MoWSe₄ (P-6m2, hexagonal), pressurized to 4.5 GPa by B3LYP → calculated band gap 1.61 eV [measured: Mo0.5W0.5Se2 (monolayer, P63/mmc): optical gap 1.57 eV (monolayer, 300 K, photoluminescence)]
Ga₄TeSe₃ (P3m1, trigonal), -3% (0001) biaxial strain, out-of-plane dimension fixed by PBE+D3(BJ) → energy relative to the unstrained cell 16.90 meV/atom, mean in-plane stress, positive in tension -3.731 GPa
Cr₂P₂VO₈ (P2₁/c, monoclinic) by PBE+U → formation energy -2.50 eV/atom
ZnCs₂S₂O₆ (R-3m, rhombohedral) by MACE-MPA-0+D3(BJ) (machine-learned potential) → formation energy -1.75 eV/atom
w-boron nitride by DFT (PBE) → elastic constant C33 1016 GPa, elastic constant C44 332.4 GPa, Poisson's ratio (Hill average) 0.115, Vickers hardness (empirical estimate) 58.14 GPa, longitudinal speed of sound in a polycrystal 16.00 km/s, transverse speed of sound in a polycrystal 10.55 km/s [measured: Knoop hardness 34 GPa (wurtzite (w-BN)), longitudinal speed of sound 16000 m/s (wurtzite, orientational average, inelastic X-ray scattering), transverse speed of sound 11450 m/s (wurtzite, orientational average, inelastic X-ray scattering); BN (F-43m): Poisson's ratio 0.12 (single crystal, dense-aggregate value from single-crystal elastic constants)]
Sr2TiSnO6 (P4/mmm) by DFT (PBE) → electron effective mass 0.40 m_e
Sr2ZrSnO6 (I4/m), +0.75% biaxial strain in the (001) plane by DFT (PBEsol) (remark: doubtful) → hole mass (harmonic mean over directions) 2.259 m_e
manganese disulphide (Pa-3, cubic) by SCAN → density of states within about 0.4 eV of the Fermi level 0.137 states/eV per atom, spin polarisation near the Fermi level -85.25 %, largest spin moment on one atom 1.150 μB [measured: MnS2 (pyrite, Pa-3): ordered moment 5 μB (for Mn)]
RbKH4N2 (Pm) by DFT (PBEsol) (remark: doubtful) → hole mass (harmonic mean over directions) 1.431 m_e
HfPbNAs (P3m1, trigonal) by r2SCAN+rVV10 → density of states within about 0.2 eV of the Fermi level 0.343 states/eV per atom, mean Fermi velocity 8.322 10⁵ m/s
Sr₃SiS (P3m1, trigonal) by DFT (PBEsol) → volume 33.4 Å³/atom
Al₂Fe₄Mg₃ (P-1, triclinic) by DFT (PBE) → formation energy -0.05 eV/atom
AgHgO (P4/mmm) by DFT (PBE) → volume 18.8 Å³/atom
B1-molybdenum mononitride by LDA+SOC → density of states within about 0.2 eV of the Fermi level 0.813 states/eV per atom, mean Fermi velocity 6.301 10⁵ m/s
NbNaS₂ (P6₃/mmc, hexagonal), (10-10) in-plane biaxial strain of -1.5% by DFT (PBE) → calculated band gap 0.64 eV
Sr₆Li₂SbAsO₁₂ (R-3, rhombohedral), (11-20) in-plane biaxial strain of +0.8% by r2SCAN meta-GGA → volume 13.7 Å³/atom